DFT results

Within HSE06+D3, C9H8BrNO2 (P-1) (at 8 GPa) is found to have an a of 6.398 angstrom, a lattice constant b of 6.081 angstrom, a unit-cell parameter c of 9.225 angstrom, a density of 2.389 g/cc, an avg. NN distance rNN of 1.178 angstrom and a min. H–1NN distance of 1.072 angstrom. In experiments on C9H8BrNO2 (P-1), a = 6.979, b = 7.412, c = 9.766 Å (single crystal, 296 K, single-crystal X-ray diffraction, on the paper's own axes).
Sr6SSe3Te2 (C2/m) was studied in PBEsol, where its mean atomic volume equals 31.4 Å³/atom.
Within HSE06, BaPt2As (I-42d) (remark: doubtful) is found to have an E_form of -0.95 eV per atom.
Within HSE06, InHf3Bi5 (P6/mmm) (remark: doubtful: it includes the strain energy of another functional's geometry) is found to have an E_form of -0.07 eV per atom.
CrCd3Te4 (P-43m) (on the lattice of CrCu3Te4) was studied in MGGAC, where its total magnetic moment per atom equals 0.50 μ_B/atom.
CsYS2 (P63/mmc) was studied in PBEsol, where its E_form equals -1.92 eV per atom.
Within SevenNet-0 (machine-learned potential), Sr3ScPt4 (P4/mmm) (remark: without LO-TO splitting) is found to have a highest Γ-point phonon frequency of 189 1/cm.
Ga3AlN3P (R3m) (Cm order with 50% unlike pairs) was studied in HSE06 (remark: doubtful: it includes the strain energy of another functional's geometry), where its energy relative to the ordered R3m structure equals -0.009 meV per atom.
Ir2NiSn (P4/mmm) was studied in SevenNet-0 (machine-learned potential), where its E_form equals -0.03 eV per atom.
Within r2SCAN, Cd3SbI3 (Pm) is found to have a Debye temperature ΘD from the average sound velocity of 106.5 K.
Pt4Ag3Sn (I4/mmm) was studied in AM05 (remark: doubtful: the k-mesh, or the interpolation on it, may be too coarse), where its DOS within ~0.2 eV of EF equals 0.350 states/eV per atom.
Within PBEsol, Mn2CoIn (F-43m) (remark: doubtful) is found to have an a of 5.963 angstrom, a density of 8.885 g/cc, an avg. NN distance rNN of 2.582 angstrom, a min. Mn–1NN distance of 2.582 angstrom and a distance from Mn to its farthest first-shell neighbor of 2.582 angstrom. As measured, it has a = 6.142 Å (polycrystal, powder XRD).
Within r2SCAN, Rb2FeSe2 (Ibam) is found to have a Debye temperature ΘD from the average sound velocity of 160.4 K.
Within r2SCAN, ordered Cd0.8Mg0.2S (I-4m2) is found to have a directionally averaged hole effective mass (harmonic mean) of 0.464 m_0, a Voigt–Reuss–Hill shear modulus of 17.83 GPa, a VRH Young's modulus of 48.75 GPa, a single-crystal elastic constant C11 of 91.50 GPa and a single-crystal elastic constant C12 of 37.98 GPa.
Within r²SCAN+rVV10, TaW2Se4Te2 (P3m1) is found to have a DOS within ~0.2 eV of EF of 0.522 states/eV per atom.
C22H25Br2NO2S2Sn (P-1) was studied in rVV10, where its minimum optical phonon frequency ω_min at the Γ point (imaginary modes negative) equals 22.05 1/cm.